lonsdaleite (carbon) in P6₃/mmc, No. 194; GW (G0W0@PBE); theoretical direct gap E_g,dir 6.647 eV [expt.: C (Fd-3m): smallest direct gap 7.3 eV (ultraviolet reflectance with Kramers-Kronig analysis)]
Pt₂Ni₂SiGe₃ in Pm, No. 6, +0.5% uniaxial strain along [001]; DFT-PBE; mean atomic volume 15 Å^3/atom
Nb₃WO₈ in Cmmm, No. 65, -0.75% biaxial strain in the (100) plane; DFT-r2SCAN; mean atomic volume 12 Å^3/atom
LaCrO3 in Pm-3m; DFT-r2SCAN (remark: not the ground state); theoretical band gap 1.2 eV [expt.: LaCrO3 (Pnma): band gap 3.21 eV (powder)]
orthorhombic yttrium chromite, -1% biaxial strain in the (100) plane; DFT-PBE (remark: not the ground state; doubtful); electron band mass 2.44 m_0
TiZrSnSe6, sheet; DFT-PBEsol; average nearest-neighbor distance 2.590 Å; geometric thickness (center to center of the outermost atoms) 3.139 Å; a-axis lattice constant 6.400 Å; avg. NN distance at the Ti site (6 neighbors) 2.561 Å
Zn2TeS in Cm; B3LYP; theoretical band gap 2.7 eV [expt.: ZnS0.5Te0.5 (alloy): band gap 2.36 eV]
Mg₃ZnO₄ in Pm3̄m, No. 221; DFT-PBEsol; E_f -2.5 eV per atom
BiAsSe₂Te, nanosheet; SCAN (remark: doubtful); CBM depth below vacuum 5.0 eV
InGa3Te4 in P3m1, +4.5% biaxial strain in the (0001) plane; PBE+D3(BJ); mean atomic volume 33 Å^3/atom
Ti₂V₂Si₃Ge in Pm, No. 6, +2.4% uniaxial strain along [100]; MACE-MPA-0 (machine-learned potential); mean atomic volume 14 Å^3/atom
SiGe in P6₃/mmc, No. 194, +1.2% uniaxial strain along [11-20]; DFT-PBEsol; lowest optical phonon frequency at Γ (imaginary shown as negative) 58.52 1/cm
Cs6CuAgO2 in P-6m2, -0.5% biaxial strain in the (0001) plane; DFT-HSE06 (remark: doubtful: the k-points may have missed a band edge, or a crossing of bands); theoretical band gap 2.3 eV
α-quartz silica in P3₂21, No. 154; PW91 (remark: doubtful); hole effective mass (harmonic mean over directions) 3.681 m_0
LiMn2HgF7 in Imma; PBE+U; mean atomic volume 14 Å^3/atom
WPtS₂Se₂ in P3m1, No. 156; optB88-vdW (remark: doubtful: it includes the strain energy of another functional's geometry); E_f -0.4 eV per atom
bct tin in I4/mmm, No. 139; WC; electronic density of states near the Fermi level (within about 0.2 eV) 0.555 states/eV per atom; average electron speed at the Fermi level 15.11 10⁵ m/s
TaNbCo₆ in P4/mmm, No. 123; MACE-MPA-0 (machine-learned potential); mean atomic volume 12 Å^3/atom
barium iron niobate in P4/mmm, No. 123, +3% biaxial strain in the (001) plane, other dimensions held; DFT-PBE; average nearest-neighbor distance 2.200 Å; minimum first-shell coordination distance d_min of Nb 1.964 Å; largest Nb–ligand distance in the first coordination shell 2.080 Å
α-Ti in P63/mmc, +2.4% biaxial strain in the (0001) plane, other dimensions held; revTPSS; electronic density of states near the Fermi level (within about 0.2 eV) 1.052 states/eV per atom; elastic strain energy 13.40 meV atom⁻¹; average in-plane stress (tensile positive) 6.127 GPa
InGa₃Se₃S in P3m1, No. 156, at 1 GPa; HSE06@PBE; theoretical band gap 1.4 eV
Hg₆ZnS₇ in I4̄m2, No. 119; MACE-MPA-0 (machine-learned potential); arithmetic mean of the Voigt and Reuss shear moduli 16.13 GPa; VRH-averaged elastic modulus E 43.67 GPa; elastic stiffness constant C11 77.21 GPa; elastic stiffness constant C12 26.58 GPa; elastic stiffness constant C13 44.71 GPa; elastic stiffness constant C33 62.74 GPa
LuNiAs in Cmcm, No. 63; DFT-PBE; magnetization M 0.0 μB per atom
MgZn₄SeTe₄ in Imm2, No. 44; DFT-PBE; a-axis lattice constant 4.354 Å; length of lattice vector b 4.356 Å; c lattice constant 30.80 Å; ρ_calc 4.975 g/cc; average nearest-neighbor distance 2.646 Å; minimum first-shell coordination distance d_min of Mg 2.782 Å